With TPSS, we obtain for ordered Hf<sub>0.5</sub>Zr<sub>0.5</sub>O<sub>2</sub> (110) [I4<sub>1</sub>/a, No. 88] (d<sub>slab</sub> = 5.4 Å) (remark: doubtful: it includes the strain energy of another functional's geometry) a specific surface energy of 1.65 J/m^2.
Calculations on neutral interstitial O (O<sub>i</sub>) in rock salt magnesia (magnesium-rich, 54 atoms/cell) with r²SCAN yield a defect formation enthalpy ΔH<sub>f</sub> of 8.77 eV.
Calculations on a neutral In-on-Ga antisite (site 2 of 3) in InGa3O6 [Cm] (30-atom cell) with r²SCAN yield a calculated width of the largest electronic gap close to E<sub>F</sub> of 2.529 eV and a calculated energy gap between occupied and unoccupied states of 2.529 eV. As measured, In0.5Ga1.5O3 (alloy, monoclinic beta-Ga2O3 type (dominant), C2/m) has a band gap of 4.55 eV (film).
With r²SCAN, we obtain for TaNbAsP (010) [Imm2, No. 44] (d<sub>slab</sub> = 6.8 Å) a mean NN distance of 2.510 Å, a z<sub>max</sub> − z<sub>min</sub> of the slab's atomic positions of 5.592 Å and a min. internuclear distance of 2.460 Å.
Calculations on Ta<sub>5</sub>TiC<sub>6</sub> [Cmmm, No. 65] with GGA-PBE (remark: doubtful) yield a mean density of states in a window of roughly ±0.4 eV centred on E<sub>F</sub> of 0.303 states/eV per atom.
Calculations on ordered Mo<sub>0.5</sub>W<sub>0.5</sub>N [P-6m2, No. 187] with GGA-PBEsol yield a calculated band gap E<sub>g</sub> of 0.00 eV.
With r²SCAN+D3(BJ), we obtain for a 2D sheet of 2H-WSSe (N = 2 layers) a calculated band gap E<sub>g</sub> of 1.08 eV. When WSSe (P3m1) is measured, the optical gap is 1.9 eV (film, 1 layer, 0 K, photoluminescence).
With LDA, we obtain for the (010) surface of alpha-ScHO2 [Pnma] (6.5 Å film) a CBM depth below vacuum of 2.41 eV.
Calculations on rhombohedral bismuth with r²SCAN (remark: doubtful) yield a mean density of states in a window of roughly ±0.2 eV centred on E<sub>F</sub> of 0.051 states/eV per atom.
With GGA-PBE, we obtain for CdZnW<sub>2</sub>O<sub>8</sub> [P2, No. 3] a conduction-band effective mass of 1.94 m_0.
With GGA-PBE, we obtain for neutral Na on the Rb site (NaRb) in RbNaH<sub>2</sub>O<sub>2</sub> [Pm, No. 6] (48 atoms per supercell) a mean radial displacement of the defect's first coordination shell (positive outward) of -0.188 Å and a maximum host-atom displacement of 1.070 Å.
Calculations on ordered Ge<sub>1.5</sub>Sn<sub>1.5</sub>N<sub>4</sub> [P-6, No. 174] with PW91 (remark: doubtful: it includes the strain energy of another functional's geometry) yield a formation energy of 0.16 eV/atom.